DFT results

compound & symmetry & observed & method & remark & E$_{form}$ [eV atom⁻¹] \\
\hline
SnAlMg$_6$ & P$\bar{6}$m2, #187 & - & r2SCAN meta-GGA & - & -0.05 \\
Ge4SeS3 & R3m & - & DFT-LDA & doubtful: it includes the strain energy of another functional's geometry & -0.31 \\
NiSi & Pmmn, #59 & NiSi (Pnma): formation enthalpy = -86.3 kJ/mol & GGA-PBE & doubtful: it includes the strain energy of another functional's geometry & -0.42 \\
Zr$_2$MgO$_5$ & Cmcm, #63 & - & PBE+rVV10L & doubtful: it includes the strain energy of another functional's geometry & -3.30 \\
W2NbMoGe2Si6 & Pm & - & GGA-PBE & doubtful: it includes the strain energy of another functional's geometry & -0.30 \\
TaTiSi$_4$ & Amm2, #38 & - & GGA-PBE & doubtful: it includes the strain energy of another functional's geometry & -0.41 \\
BiSbSTe2 & R3m & - & PBE+D3(BJ)+SOC & doubtful: it includes the strain energy of another functional's geometry & -0.18 \\
Ge2SiC & P3m1 & - & PBE+D3(BJ) & doubtful: it includes the strain energy of another functional's geometry & 0.53 \\
1T'-TaTe$_2$ & - & - & r2SCAN+D3(BJ) & - & -0.42 \\
ordered In$_{0.75}$Ga$_{0.25}$P$_{0.25}$Sb$_{0.25}$As$_{0.5}$ & Pm, #6 & - & GGA-PBEsol & - & -0.16 \\
MgHfRe2Fe2 & Pm & - & MACE-MPA-0 (machine-learned potential) & - & -0.07 \\
ordered Ti$_{0.5}$Zr$_{0.5}$Sn$_{0.5}$Si$_{0.5}$O$_4$ & P$\bar{1}$, #2 & - & r2SCAN meta-GGA & doubtful: it includes the strain energy of another functional's geometry & -2.86 \\